Computed values

| compound | space group | functional | result | lab value |
|---|---|---|---|---|
| AuCu3-type YTl3 | - | PBEsol, quasi-harmonic to first order | αL (directional mean, 300 K, PBEsol) 20.4 ppm/K; average Grüneisen parameter at 300 K (PBEsol) 2.13; (∂P/∂T)_V at 300 K from PBEsol 3.44 MPa/K | - |
| rhombohedral PbReO4I | R3 | r2SCAN, static, by perturbation theory | powder-averaged static SHG coefficient 18.04 pm/V; maximum static SHG coefficient for parallel polarizations 27.29 pm/V | - |
| ThCd3 | P63/mmc | r²SCAN | electron-phonon resistivity at 300 K 41.1 micro-ohm cm | - |
| orthorhombic dibarium silicate | Pnma | r²SCAN | formation energy from the elements -3.26 eV per atom | formation enthalpy -2272.3 kJ/mol (orthorhombic, 298 K) |
| cubic LiAuGe | F-43m | r2SCAN, from the optical spectrum | conduction-electron plasma energy 7.40 eV | - |
| tetragonal sodium bisulfide (NaSH) | P4mm | r2SCAN+rVV10 | electron DOS mass 0.45 m₀; lightest principal electron mass 0.37 m₀; electron effective mass in the heaviest direction 0.51 m₀; CB to CB+1 separation ΔE at the CBM k-point 2.14 eV; hole DOS mass 5.21 m₀; hole effective mass in the lightest direction 1.06 m₀ | - |
| tetragonal Hf2TiSb | I-4 | r²SCAN | mass per unit volume 10.41 g/cm³; energy relative to the most stable decomposition products 18 meV per atom; cohesive energy per atom 5.42 eV per atom; total density of states (TDOS) at EF 0.62 per eV per atom | - |
| tetragonal Tl2CdSe2 | I-42d | r2SCAN+rVV10 | formation energy from the elements -0.47 eV per atom | - |
| orthorhombic BeGeN2 | Pna2_1 | r2SCAN+rVV10 | net magnetization 0.00 Bohr magnetons per atom | - |
| orthorhombic ZnBr3Cl | Pmma | r²SCAN | r2SCAN electronic dielectric constant 3.79 | - |
| α-cristobalite silicon(IV) oxide | P4_12_12 | r2SCAN+rVV10 | ω_max(Γ) without LO-TO splitting 1181 cm^-1; wavenumber of the most intense Raman band in the 120–400 cm⁻¹ region 244 cm^-1; Raman scattering efficiency of the strongest peak in the 120–400 cm⁻¹ range 23.2 10⁻⁹ per cm and steradian; Raman efficiency summed over all non-longitudinal modes between 120 and 400 cm⁻¹ 31.2 10⁻⁹ per cm and steradian; peak area of the strongest Raman mode in the 120–400 cm⁻¹ region normalized to the area of the entire spectrum 31 % | highest zone-centre phonon 1196 cm⁻¹ (powder, infrared spectroscopy) |
| tetragonal YBe2C | I4_1/amd | a learned potential, on a structure that the potential relaxed and DFT didn't | volume of the MLFF-optimized structure without DFT optimization 14.35 Å3/atom; MLIP formation energy (MLIP-relaxed structure, no DFT relaxation) -0.140 eV per atom; MLP-predicted formation energy with respect to competing phases for a structure relaxed by the MLP only, without DFT 195 meV per atom | - |